First-principles data

DFT-LDA predicts that HgSbS3 [P-1, triclinic] has a ΔH_f of -0.1 eV atom⁻¹.
BLYP predicts that the point defect V_Zr^× (6-fold site) in ordered Zr1.5Hf1.5N4 [Imm2, orthorhombic] (28 atoms per supercell) has a largest atomic spin magnetic moment of 0.325 Bohr magnetons.
DFT (PBE) predicts that the point defect Cd_Ga (site 3 of 3) in ordered In0.5Ga0.5P [P3m1, trigonal] (11.1% Cd doping) (remark: doubtful) has a cell spin magnetic moment of 0.309 Bohr magnetons and a largest atomic spin magnetic moment of 0.028 Bohr magnetons.
rigid-ion Morse (force field) gives ordered Ba0.25Sr0.75SnO3 [P-42m, tetragonal] a maximum zone-centre vibrational frequency of the computational cell of 863.4 cm⁻¹.
DFT-LDA predicts that the Zr2Ti2VN5(010) surface [Imm2, orthorhombic] (6.5 Å thick layer) has a workfunction of 3.2 eV.
PET-MAD-S 1.6 (machine-learned potential) gives Hg2ZnTe3 [Cc] a G_H of 16.10 GPa, an E_Hill of 42.84 GPa, a maximum zone-centre vibrational frequency of the computational cell of 174.8 cm⁻¹, a Poisson's ratio (Voigt–Reuss–Hill average) of 0.330, a longitudinal wave velocity of the polycrystalline aggregate of 2.984 km/s and a S-wave velocity of the polycrystalline material of 1.502 km/s.
r2SCAN meta-GGA gives the TaVO5(010) surface [P2_1/m, monoclinic] (3.7 Å thick layer) an electron affinity χ of 5.0 eV.
vdW-DF-cx gives an ultrathin sheet of Sn2GeSe6 [C2/m, monoclinic] (3 monolayers) an ionization energy of 5.9 eV.
Experiment gives bulk ZrO2 (P21/c) a band gap of 5.5 eV. HSE06@PBE predicts that the (001) face of baddeleyite (zirconia) (10.4 Å thick layer) has a computed band gap of 5.5 eV.
DFT-LDA predicts that the point defect N_O (next to 3 Mg and 1 Zn) in ordered Mg0.5Zn0.5O [P3m1, trigonal] (substitution level 1/18) has a cell spin magnetic moment of 1 Bohr magnetons and a largest atomic spin magnetic moment of 0.596 Bohr magnetons.
DFT (PBEsol) gives a neutral Si vacancy (site 1 of 5) in Si5C [P-6m2] (36-atom cell, Si-rich) a defect formation energy of 1.6 eV.
DFT (PBE) predicts that ScTaO4 [I41/a] has a computed band gap of 3.8 eV.
DFT (PBE) predicts that an ultrathin sheet of ordered W0.5Mo0.5S2 [C2/m, monoclinic] (1L) has an electron affinity χ of 4.0 eV.
DFT-LDA gives a film, in (100) orientation, of ordered Hf0.5Ti0.5Ge0.5Si1.5 (ca. 9 Å thick, in the ordered crystal's own setting, outermost Ge sites occupied by Sn) a D(E) averaged from about 0.2 eV below to about 0.2 eV above E_F of 0.564 states/eV per atom.
AM05 gives the point defect Pb_In (site 3 of 4) in ordered In0.8Ga0.2As0.4Sb0.6 [Cm, monoclinic] (substitution level 1/12) (remark: doubtful: it includes the strain energy of another functional's geometry) a substitutional energy of 0.7 eV.
DFT (PBE) predicts that the point defect N_Al^× (site 2 of 2) in ScAl2N3 [P3m1, trigonal] (24 atoms per supercell) has a computed largest energy gap near the Fermi level of 0.455 eV and a computed gap between the highest occupied and lowest unoccupied levels of 0.455 eV.